Simulation summary

Within GFN1-xTB (tight binding), Sn4GeSi7 (Pm) is found to have a compression modulus of 73 GPa. Within MACE-MPA-0 (machine-learned potential), Si5Ge3Sn2 (R3m) is found to have a compression modulus of 71 GPa. Zn3S2Se (I-4m2) was studied in PET-OMat-S (machine-learned potential), where its compression modulus equals 64 GPa. When unstrained CdS (P63mc) is measured, the bulk modulus is 64.3 GPa. Within PET-OMat-S+D3(BJ) (machine-learned potential), CdS (F-43m) (on the lattice of CdSe) is found to have a compression modulus of 30 GPa. HfGe2SiO8 (C2/m) was studied in MACE-MPA-0 (machine-learned potential), where its compression modulus equals 216 GPa. NbRuRhCo (Pmmm) was studied in PET-OMat-S (machine-learned potential), where its compression modulus equals 233 GPa. TiPt2Al3 (P-3m1) was studied in MACE-MPA-0 (machine-learned potential), where its compression modulus equals 129 GPa. TaAgAl2 (I4/mmm) was studied in PET-OMat-S (machine-learned potential), where its compression modulus equals 122 GPa. Within PET-MAD-S 1.6 (machine-learned potential), ScYAlN3 (P3m1) is found to have a compression modulus of 189 GPa. Within PET-OMat-S (machine-learned potential), PbSiGe2 (P3m1) is found to have a compression modulus of 47 GPa. Measurements on ZnS (F-43m) find a bulk modulus of 76.6 GPa (β). Within DFT-PBEsol, cubic zinc monosulfide is found to have a compression modulus of 80 GPa. Within MACE-MPA-0 (machine-learned potential), Bi3Sb5 (R3m) is found to have a compression modulus of 33 GPa. Within SevenNet-l3i5 (machine-learned potential), InAlO3 (R3) is found to have a compression modulus of 154 GPa. Experiment gives ZrSiO4 (zircon, I41/amd) a bulk modulus of 227 GPa. Within DFT-PBE, zirconium(IV) silicate (Cmmm) is found to have a compression modulus of 231 GPa. Within MACE-MPA-0 (machine-learned potential), Ca2TiSnO6 (P4/mmm) is found to have a compression modulus of 169 GPa. CuNi2O3 (Cmmm) was studied in MACE-MPA-0 (machine-learned potential), where its compression modulus equals 200 GPa. Pd3Au5 (I4/mmm) was studied in EAM (force field), where its compression modulus equals 176 GPa. CdHgZnS3 (P3m1) was studied in MACE-MPA-0 (machine-learned potential), where its compression modulus equals 54 GPa. Within DFT (LDA), Al3RhN (Pm-3m) is found to have a compression modulus of 187 GPa. As measured, Ti (P63/mmc) has a bulk modulus of 107.7 GPa (293 K). Within PET-OMat-S (machine-learned potential), alpha-titanium (P6_3/mmc) is found to have a compression modulus of 108 GPa. zirconium oxide sulfide (P2_13) was studied in DFT-r2SCAN, where its compression modulus equals 143 GPa. Within DFT-PBEsol, Ti2Si3C5 (R3m) is found to have a compression modulus of 196 GPa. ordered In0.5Ga0.5P (P3m1) (with the lattice vectors of InGaAs2) was studied in PET-OMat-S (machine-learned potential), where its compression modulus equals 33 GPa. Within MACE-MPA-0 (machine-learned potential), Zr6CoAlSb (P-62m) (remark: doubtful: it relaxed to a cell whose proportions differ from the given one's by over 8%) is found to have a compression modulus of 111 GPa. Ba2RuTaO6 (Fm-3m) was studied in MACE-MPA-0 (machine-learned potential), where its compression modulus equals 162 GPa. Within MACE-MPA-0 (machine-learned potential), titanium orthosilicate (Cmmm) is found to have a compression modulus of 248 GPa. Within SevenNet-0 (machine-learned potential), In4AlP4Bi (Cm) is found to have a compression modulus of 49 GPa. Experiment gives CuAlO2 (R-3m) a bulk modulus of 200 GPa (high-pressure X-ray diffraction). 2H-copper aluminum dioxide (P6_3/mmc) was studied in DFT-r2SCAN, where its compression modulus equals 188 GPa. Within DFT-PBEsol, anti-Ruddlesden-Popper Sr4Sb2O (I4/mmm) is found to have a compression modulus of 45 GPa. Within Stillinger-Weber (force field), HgZn5S6 (P3m1) is found to have a compression modulus of 78 GPa. Within SevenNet-l3i5 (machine-learned potential), Sc2AlGaN4 (Pm) is found to have a compression modulus of 148 GPa. antiperovskite Ca3BiN (Pm-3m) was studied in DFT-PBEsol, where its compression modulus equals 59 GPa.